Q: What does LDA give for Fe3Ge (Fm-3m, cubic)?
A: The net magnetic moment μ is 1.23 μB per atom.
In experiments on it, the saturation moment per atom is 1.323 μB (saturation magnetisation).

Q: What does r2SCAN give for NiPtAl4 (Pmmn, orthorhombic) (2 + 2 superlattice)?
A: The average distance from Ni to its 8 nearest neighbors is 2.454 Å.

Q: What does PBEsol give for In2SeS (P4/nmm, tetragonal) (2 + 2 superlattice)?
A: The elastic Debye temperature θ_D is 210.1 K.

Task: estimate the HSEsol result for L10 CoNi (P4/mmm) (1 + 1 superlattice).
Answer: electronic DOS in a window of about ±0.4 eV centered on the Fermi energy 0.344 states/eV per atom, DOS spin polarization near E_F -44.26 % and maximum local spin moment 2.007 μB
In the lab, CoNi (alloy, Fm-3m) shows an ordered moment of 1.8 μB (for Co, neutron diffuse scattering).

Task: estimate the HSE06 result for YCu3AsP (P-3m1, trigonal) (2 + 2 superlattice) (remark: doubtful: it includes the strain energy of another functional's geometry).
Answer: E_f -0.67 eV atom⁻¹

Q: What does r2SCAN+D4 give for MgSiAsP (I212121, orthorhombic) (1 + 1 superlattice)?
A: The hole effective mass (harmonic mean over directions) is 0.319 m_0.

Task: estimate the HSE06 result for Rb2Pb2AsBi (P3m1, trigonal).
Answer: crystal density 6.103 g/cm^3, mean nearest-neighbour (NN) spacing 3.158 Å, lattice parameter along the a axis 4.534 Å, length of lattice vector c 13.29 Å and average distance from Pb to its 3 nearest neighbors 2.962 Å

Q: What does r2SCAN give for AuAlSn (P42/mmc) (1 + 1 superlattice)?
A: The incompressibility is 86 GPa.

Q: What does r2SCAN give for MgMoN2 (P63/mmc, hexagonal)?
A: The lattice parameter along the a axis is 2.911 Å, the length of lattice vector c is 10.52 Å, the crystal density is 6.379 g/cm^3, the mean nearest-neighbour (NN) spacing is 2.127 Å and the average distance from Mo to its 6 nearest neighbors is 2.120 Å.
Experiment gives it a = 2.924 Å (powder XRD).

Q: What does PBEsol give for Ta3Al (Cmcm)?
A: The E_f is -0.14 eV atom⁻¹.
Measurements on Ta3Al (phase not stated) find a formation enthalpy of -37.2 kJ/mol (298 K, Knudsen effusion mass spectrometry).

Q: What does PBEsol give for Pd3Se (Cmcm)?
A: The theoretical energy gap is 0.00 eV.

Q: What does r2SCAN+rVV10 give for TiS2 (R-3m)?
A: The average volume per atom is 19.5 A^3/atom.
As measured, TiS2 (C2/m) has a volume of 39.12 Å³/atom (diffraction).

Task: estimate the PBEsol result for Ba2Pt2InSnGe4 (P4mm, tetragonal) (1 + 1 superlattice).
Answer: average volume per atom 22.9 A^3/atom

Q: What does r2SCAN give for MgSnSbAs (Cc, monoclinic)?
A: The E_f is -0.31 eV atom⁻¹.

Task: estimate the r2SCAN result for CaMgCu2 (P4/mmm, tetragonal).
Answer: lattice parameter along the a axis 3.351 Å, length of lattice vector c 6.639 Å, crystal density 4.264 g/cm^3, mean nearest-neighbour (NN) spacing 2.768 Å and average distance from Ca to its 14 nearest neighbors 3.205 Å

Q: What does PBEsol give for W2Ag2CuAl3 (P4mm, tetragonal) (remark: doubtful: the average over energy may be far from the value at the Fermi level itself, and can even change the other way)?
A: The electronic DOS in a window of about ±0.4 eV centered on the Fermi energy is 0.601 states/eV per atom.

Task: estimate the r2SCAN result for Au4In4BiSb (P-3m1, trigonal) (2 + 2 superlattice).
Answer: theoretical energy gap 0.00 eV

Q: What does r2SCAN give for MnNbCo4 (F-43m, cubic) (1 + 1 superlattice)?
A: The net magnetic moment μ is 1.53 μB per atom.

Q: What does MS0 give for MoW3 (Immm, orthorhombic) (remark: doubtful: it includes the strain energy of another functional's geometry)?
A: The E_f is -0.01 eV atom⁻¹.

Task: estimate the MS-PBEl result for tetragonal perovskite BaTiO3.
Answer: theoretical energy gap 2.14 eV
As measured, it has a band gap of 3.26 eV (tetragonal, 298 K).

Task: estimate the PBEsol result for Ru6Co4CuNi (P3m1) (1 + 1 superlattice).
Answer: electronic DOS in a window of about ±0.4 eV centered on the Fermi energy 0.952 states/eV per atom, DOS spin polarization near E_F -25.28 % and maximum local spin moment 1.756 μB

Q: What does MEAM (force field) give for Mn5Fe (Cmmm, orthorhombic)?
A: The incompressibility is 141 GPa.

Task: estimate the MACE-MPA-0 (machine-learned potential) result for Cr2Co2AlGa (Aem2, orthorhombic) (2 + 2 superlattice).
Answer: E_f -0.10 eV atom⁻¹

Q: What does PBEsol give for TbYCuInC (Pmmm, orthorhombic) (3 + 3 superlattice)?
A: The electronic DOS in a window of about ±0.4 eV centered on the Fermi energy is 1.812 states/eV per atom, the DOS spin polarization near E_F is -61.40 % and the maximum local spin moment is 5.900 μB.